Simulation summary

Compound & Symmetry & Case & Method & Remark & Result & observed \\
\hline
rhombohedral Bi & R-3m & - & optB86b-vdW & - & volume 35.4 Å³ per atom & volume = 34.99 Å³/atom (4 K, diffraction) \\
full-Heusler Co$_{2}$MnSi & - & - & BEEF-vdW & - & energy of formation -0.45 eV per atom & formation enthalpy = -169.6 kJ/mol, or -0.4394 eV/atom (powder, 298 K, high-temperature direct synthesis calorimetry) \\
defect chalcopyrite cadmium gallium sulfide & I$\bar{4}$ & - & MS2 & - & calculated band gap 2.66 eV & band gap = 3.44 eV (defect chalcopyrite, 298 K) \\
gurimite (barium orthovanadate) & - & - & PBE & - & energy of formation -2.90 eV per atom & - \\
apatite pentacalcium fluoride triphosphate & - & - & BEEF-vdW & - & bulk modulus 78 GPa & bulk modulus = 98 GPa (fluorapatite) \\
3R-copper aluminum dioxide & - & - & PBE0 & - & calculated least direct gap 4.70 eV & - \\
Eu$_{3}$Sb$_{4}$S$_{9}$ & Pnma & - & r2SCAN, corrected for spin-orbit coupling & - & energy of formation -1.12 eV per atom & - \\
CsYZnSe$_{3}$ & Cmcm & on the r2SCAN+rVV10 structure & CAM-B3LYP & - & calculated band gap 5.79 eV & band gap = 2.29 eV ((001) face, optical) \\
AgCd$_{2}$GaS$_{4}$ & Pmn2$_{1}$ & on the r2SCAN structure & CAM-B3LYP & - & calculated band gap 4.85 eV & band gap = 2.28 eV (single crystal, 297 K, optical absorption edge) \\
rutile-type ruthenia & - & - & LAK & - & energy of formation -1.36 eV per atom & formation enthalpy = -72.8 kcal/mol, or -1.05 eV/atom (298 K) \\
lithium metagermanate & Cmc2$_{1}$ & - & LDA & - & calculated least direct gap 3.93 eV & optical gap = 6.0 eV \\
alpha-tellurium(IV) oxide & P4$_{1}$2$_{1}$2 & - & vdW-DF-cx & - & lattice constant a 4.813 Å; lattice constant c 7.482 Å & a = 4.81, c = 7.613 Å (paratellurite, tetragonal) \\
GdRh$_{2}$Si$_{2}$ & I4/mmm & - & BEEF-vdW & in its own antiferromagnetic order & net moment 0.00 μB per atom & - \\
K2Mo3O10 & C2/c & - & revPBE+D3 & - & lattice constant a 14.216 Å; lattice constant b 8.060 Å; lattice constant c 8.879 Å; cell angle β 99.32 degrees & - \\
D024 HfPd$_{3}$ & - & - & rVV10 & - & lattice constant a 5.705 Å; lattice constant c 9.364 Å & a = 5.595, c = 9.192 Å (diffraction) \\
rhodium triantimonide & Im$\bar{3}$ & - & r2SCAN & - & bulk modulus 97 GPa & bulk modulus = 95 GPa (skutterudite) \\